When neutral Ru_Rh in hexagonal Ru3Rh in P-6m2 (36-atom cell) is calculated with DFT-LDA, the density of electronic states g(E) within roughly 0.4 eV on either side of the Fermi level is 0.878 states/eV per atom.
We ran DFT (PBE) on the (001) surface of rock-salt SrO (13.0 Å film) and found that its ionization potential is 3.60 eV.
We ran DFT (PBE) on nickeline (NiAs) and found that its cell volume per atom is 14.6 Å³ per atom. Measurements on it find a volume of 14.07 Å³/atom (diffraction).
We ran DFT (PBE) on a neutral S vacancy (next to 3 Sn) in WSn3S8 in R-3m (24-atom cell) and found that its average outward displacement of the defect's nearest neighbors is 0.043 Å and its largest displacement magnitude among host-lattice atoms is 0.166 Å.
We ran PET-OMat-S (machine-learned potential) on the (100) surface of orthorhombic TiIrSi2 in Pmn21 (7.9 Å film) and found that its surface formation energy is 1.34 J m-2.
We ran HSE06@PBE on hexagonal La3AgSiS7 in P63 and found that its calculated VBM–CBM gap is 3.06 eV.
When neutral V_Rh (site 2 of 2) in monoclinic Rh3IrO8 in C2/m (24-atom cell, from the pure elements) is calculated with SCAN (remark: doubtful: it includes the strain energy of another functional's geometry), the formation energy E_f is 5.95 eV.
We ran DFT (PBE) on monoclinic Be2LaYO5 in Cc and found that its harmonic average of the effective mass of holes over crystal directions is 1.596 m_e.